First-principles data

Q: What does r2SCAN+D3(BJ)-ATM give for O8 P2 Sr1 Ti1 in C2/m?
A: The cell volume per atom is 13 Å3/atom.
In experiments on O8 P2 Sr1 Ti1 (C2/c), the volume is 12.90 Å³/atom (293 K, diffraction).

Q: What does PET-OMat-S (machine-learned potential) give for Ag1 Tb1 Te2 in P-421m?
A: The cell volume per atom is 30 Å3/atom.

Task: estimate the DFT-LDA result for Ge1 O4 Rh1 in Cmmm (+1% uniaxial strain along [010]).
Answer: cell volume per atom 10 Å3/atom

Q: What does r2SCAN meta-GGA give for In1 N1 Sc2 Y1 in P4/mmm?
A: The cell volume per atom is 19 Å3/atom.

Q: What does HSE06 hybrid DFT give for Au3 Zn1 in P63/mmc?
A: The cell volume per atom is 17 Å3/atom.
In the lab, Au3 Zn1 (Cmce) shows a volume of 16.26 Å³/atom (diffraction).

Q: What does HSE06+D3(BJ) give for Bi1 In1 S1 in C2/m?
A: The cell volume per atom is 27 Å3/atom.

Q: What does DFT (PBEsol) give for Ga1 La1 Zn1 in P4/nmm?
A: The cell volume per atom is 23 Å3/atom.

Task: estimate the DFT-LDA result for NiIn2 in Fm-3m.
Answer: cell volume per atom 18 Å3/atom

Task: estimate the r2SCAN meta-GGA result for Cd1 Mg1 S4 Zn2 in I-42m (-1.5% uniaxial strain along [110]).
Answer: cell volume per atom 22 Å3/atom

Q: What does r2SCAN+SOC give for MgPt2In in I4/mmm?
A: The cell volume per atom is 16 Å3/atom.

Task: estimate the TPSS result for CaAl2B2O7 in R32 (at 2 GPa).
Answer: cell volume per atom 13 Å3/atom

Q: What does TM give for Ag7 Si1 in Fm-3m?
A: The cell volume per atom is 16 Å3/atom.

Q: What does PET-OMat-S (machine-learned potential) give for Cd1 Cu2 S4 Si1 in Pmn21?
A: The cell volume per atom is 20 Å3/atom.
When it is measured, the volume is 19.24 Å³/atom (diffraction).

Q: What does MS0 give for Al2 Ga1 P3 in P3m1 (at 8 GPa)?
A: The cell volume per atom is 19 Å3/atom.

Task: estimate the SCAN+rVV10 result for Nb1 Pt1 in Amm2.
Answer: cell volume per atom 16 Å3/atom

Q: What does DFT-LDA give for Al1 In1 S3 in R3c?
A: The cell volume per atom is 19 Å3/atom.

Task: estimate the PET-OMat-S (machine-learned potential) result for Ag2 B1 In1 S4 in I-4 (+2% biaxial strain in the (001) plane).
Answer: cell volume per atom 21 Å3/atom

Q: What does MS-PBEl give for Ta2Nb in I4/mmm?
A: The cell volume per atom is 18 Å3/atom.

Q: What does optB88-vdW give for Ti2Pb in Cmcm?
A: The cell volume per atom is 19 Å3/atom.

Task: estimate the SevenNet-0 (machine-learned potential) result for Mg1 Mn1 Pt2 in Pmmm (at 3 GPa).
Answer: cell volume per atom 15 Å3/atom

Task: estimate the MS-B86bl result for Lu1 Ru2 Si2 Y1 in P4mm.
Answer: cell volume per atom 19 Å3/atom

Task: estimate the DFT (PBEsol) result for Na3CrH6 in R-3.
Answer: cell volume per atom 11 Å3/atom

Q: What does PBEsol+D3 give for Cl1 Na1 O2 in C2/c?
A: The cell volume per atom is 14 Å3/atom.

Q: What does DFT (PBEsol) give for YZrIn2 in Fm-3m?
A: The cell volume per atom is 23 Å3/atom.

Task: estimate the r2SCAN meta-GGA result for MgGa2SeS2Te in P1.
Answer: cell volume per atom 26 Å3/atom

Q: What does AM05 give for B3 N1 P2 in Imm2?
A: The cell volume per atom is 9 Å3/atom.

Q: What does r2SCAN meta-GGA give for N2 V1 W2 Zr1 in Amm2?
A: The cell volume per atom is 13 Å3/atom.

Task: estimate the r2SCAN meta-GGA result for Ge3 Ta2 in I4/mmm.
Answer: cell volume per atom 16 Å3/atom

Q: What does PET-MAD-S 1.6 (machine-learned potential) give for ordered In0.5Ga0.5N in R-3m?
A: The cell volume per atom is 11 Å3/atom.

Task: estimate the PET-OMat-S (machine-learned potential) result for Ca1 Co1 F6 in R-3m.
Answer: cell volume per atom 12 Å3/atom

Task: estimate the PET-MAD-S 1.6 (machine-learned potential) result for Al1 N1 in P42/mnm (-1.5% uniaxial strain along [110]).
Answer: cell volume per atom 11 Å3/atom
Experiment gives unstrained Al1 N1 (P63mc) a volume of 10.43 Å³/atom (diffraction).

Task: estimate the HSE06 hybrid DFT result for Ge1 Mg2 Pt4 Zr1 in P4/mmm.
Answer: cell volume per atom 16 Å3/atom